{"compound": "orthorhombic Cs2Pt3Te4", "space_group": "Fmmm, #69", "method": "r2SCAN meta-GGA", "calculated band-gap energy [eV]": 1.23}
{"compound": "tetragonal MnPt8", "space_group": "I4/mmm, #139", "method": "HISS", "calculated band-gap energy [eV]": 0.00}
{"compound": "3R-TaSe2", "system": "at 6 GPa", "method": "r²SCAN+D3(BJ)", "calculated band-gap energy [eV]": 0.00, "measured": "TaSe2 (R3m) at ambient pressure: band gap 0 eV (a metal, no gap)"}
{"compound": "cubic SrLaAuGa", "space_group": "F-43m, #216", "system": "at the lattice parameters of CaLaAuGa", "method": "DFT (PBEsol)", "calculated band-gap energy [eV]": 0.00}
{"compound": "orthorhombic Ba2SiO4", "space_group": "Fddd, #70", "method": "r²SCANh", "calculated band-gap energy [eV]": 5.45}
{"compound": "zinc-blende MnTe", "method": "HSE06 hybrid DFT", "remark": "not the ground state", "calculated band-gap energy [eV]": 1.68, "measured": "MnTe (zincblende, F-43m): band gap 3.2 eV (film, metastable, MBE-grown)"}
{"compound": "Sc3Pd2Ga", "space_group": "P4/mmm", "method": "r²SCAN+rVV10", "calculated band-gap energy [eV]": 0.00}
{"compound": "CuPt-ordered InAlP2", "space_group": "R3m", "system": "-1% uniaxial strain along [0001]", "method": "PBEsol0", "calculated band-gap energy [eV]": 2.69, "measured": "Al0.5In0.5P (alloy, F-43m): smallest direct gap 2.69 eV (film, 5 K)"}